First-principles data

- ordered Si0.5Ge0.125Sn0.375 (R3, No. 146): MACE-MPA-0 (machine-learned potential) bulk modulus B 47 GPa
- Ga2BP3 (Imm2, No. 44): MACE-MPA-0+D3(BJ) (machine-learned potential) bulk modulus B 90 GPa
- Mn2Fe3 (C2/m, No. 12): PBEsol bulk modulus B 246 GPa; vs experiment: Mn2Fe3 (alloy, Fm-3m): bulk modulus = 123 GPa (293 K, ultrasonic pulse-echo overlap)
- Ti2TaGeSi5 (C2): PBEsol bulk modulus B 164 GPa
- TiNi4 (I4/m, No. 87): PBEsol bulk modulus B 214 GPa
- Zr4Mo4Al3Ga (Amm2, No. 38): r2SCAN bulk modulus B 152 GPa
- Mg4InGaNb2N8 (Pm): MACE-MPA-0 (machine-learned potential) bulk modulus B 120 GPa
- ZrPd3Au2 (Cmmm, No. 65): SevenNet-l3i5 (machine-learned potential) bulk modulus B 138 GPa
- Nb3V2Zn (Cmmm, No. 65): PET-OMAD-S (machine-learned potential) bulk modulus B 154 GPa
- K5AgO2Po (P4/mmm, No. 123): LDA bulk modulus B 27 GPa
- BaAg2TiF8 (P2/m, No. 10): PBEsol bulk modulus B 38 GPa
- ScHfTi2C4 (P2/m, No. 10): SevenNet-l3i5 (machine-learned potential) bulk modulus B 218 GPa
- CdPtNiPb (F-43m, No. 216): HSE06 bulk modulus B 116 GPa
- ordered PtSi0.75Ge0.25 (Pm, No. 6): PET-OMAD-S (machine-learned potential) bulk modulus B 180 GPa
- ZrPt2Ag (P4/mmm, No. 123): PET-OMat-S (machine-learned potential) bulk modulus B 163 GPa
- LiCoBr4 (I-4, No. 82): r2SCAN bulk modulus B 8 GPa
- Ta3Nb3As3Sb2P (C2, No. 5): PBEsol bulk modulus B 170 GPa
- Lu2GaTe (R-3m): PET-MAD-S 1.6 (machine-learned potential) bulk modulus B 59 GPa
- MgCdZn3S5 (R3m, No. 160): MACE-MPA-0+D3(BJ) (machine-learned potential) bulk modulus B 69 GPa
- NaPt2Te3 (R-3m, No. 166): PBEsol bulk modulus B 29 GPa
- antiperovskite La3AlC: r2SCAN bulk modulus B 58 GPa
- ScTaN2O (Pmc2_1, No. 26): MACE-MPA-0 (machine-learned potential) bulk modulus B 149 GPa
- OsAs4 (C222_1, No. 20): PET-OMat-S (machine-learned potential) bulk modulus B 112 GPa
- LaNbSi3 (P6_3/mmc, No. 194): PBEsol bulk modulus B 124 GPa